First-principles data

Task: estimate the rev-vdW-DF2 result for ordered Al2P0.5Sb0.5Bi in Pmm2 (remark: doubtful: the gap is so narrow that the bands may be inverted).
Answer: hole effective mass (harmonic mean over directions) 0.071 m_0

Task: estimate the DFT (LDA) result for L10 FePd in P4/mmm.
Answer: D(E) averaged from about 0.2 eV below to about 0.2 eV above EF 0.622 states/eV per atom, Fermi velocity averaged over the Fermi surface 4.788 10⁵ m/s, spin polarisation near the Fermi level -58.02 % and maximum local spin moment 2.786 Bohr magnetons
In experiments on FePd (P4/mmm), the ordered moment is 3.01 μB (for Fe, extrapolated from room temperature to 0 K, by neutron diffraction).

Task: estimate the WC result for Au3Cu5Sn8 in Pm.
Answer: D(E) averaged from about 0.4 eV below to about 0.4 eV above EF 0.322 states/eV per atom

Q: What does DFT-PBEsol give for ordered PbZr0.5Ti0.5O3 in P4/mmm?
A: The theoretical min. direct gap is 2.215 eV.

Task: estimate the HSE06@PBE result for Ga6N5P in P-6m2.
Answer: theoretical min. direct gap 0.981 eV

Q: What does PBE0 give for ordered YGa1.5Al0.5N3 in P3m1?
A: The theoretical min. direct gap is 3.312 eV.

Q: What does DFT-PBE give for In2Ga3N2As3 in Imm2 (+0.5% uniaxial deformation along [100])?
A: The elastic strain energy is 0.163 meV per atom and the axial stress under uniaxial loading (tensile positive) is 0.548 GPa.

Task: estimate the RPBE result for Ga4Al2P5As in Cm.
Answer: cell volume per atom 22.1 Å³ per atom

Q: What does DFT-PBE give for YScAl2N4 in Cm?
A: The hole effective mass (harmonic mean over directions) is 0.521 m_0.

Q: What does DFT-PBE give for AlN in Fm-3m?
A: The formation enthalpy is -1.24 eV/atom.
When AlN (hexagonal, P63mc) is measured, the formation enthalpy is -318 kJ/mol (298.15 K).

Q: What does DFT-PBEsol give for ordered W0.875Mo0.125 in P-4m2?
A: The D(E) averaged from about 0.2 eV below to about 0.2 eV above EF is 0.397 states/eV per atom.

Task: estimate the DFT-r2SCAN result for calcite LuBO3 (biaxially strained by +2% in the (0001) plane).
Answer: CBM effective mass 0.44 m_0